skutterudite CoSb3: theory against experiment

Longitudinal speed of sound. Experiment gives 4623 m/s, or 4.623 km/s and 4.59 km/s (skutterudite, 298 K, 99.5% dense). Calculations give 4.61 km/s with LAK, 4.64 km/s with optB88-vdW, 4.23 km/s with vdW-DF2, 4.82 km/s with AM05, 4.71 km/s with rev-vdW-DF2, 4.72 km/s with vdW-DF3-opt2, 4.91 km/s with DFT-LDA, 4.56 km/s with rVV10, 4.83 km/s with DFT (PBEsol), 4.83 km/s with MS2, 4.667 km/s with DFT (PBE), 4.87 km/s with r2SCAN meta-GGA, 4.92 km/s with r2SCAN+rVV10 and 3.813 km/s with SevenNet-0 (machine-learned potential).

Bulk modulus. Experiment gives 90 GPa (skutterudite, 298 K, 99% dense) and 84 GPa (skutterudite). Calculations give 94.6 GPa with r2SCANh, 96.77 GPa with DFT (PBEsol), 94.7 GPa with PBE0, 85.9 GPa with PET-OMAD, Reuss's bound at 300 K, on a structure that the potential relaxed and DFT didn't, 94 GPa with HSE06 hybrid DFT, 97.9 GPa with revPBE+D3, 77.2 GPa with B3LYP, 96.4 GPa with AM05, 76.8 GPa with BEEF-vdW, 95.1 GPa with r2SCAN0, 92 GPa with r2SCAN meta-GGA, 87.78 GPa with PET-OMAD-S (machine-learned potential), 103 GPa with DFT-LDA and 88 GPa with rev-vdW-DF2.

Thermal expansion at 300 K. In the lab it is 9.9 10⁻⁶/K (skutterudite, 300 to 800 K, synchrotron powder XRD). Calculations give 8.5 10⁻⁶/K with r2SCAN meta-GGA.

Electron mass. Experiment gives 1.65 m_e (single crystal, n-type, approximate, from transport) and 3.1 m_e (skutterudite, unfilled). Calculations give 0.54 m_e with r2SCAN meta-GGA.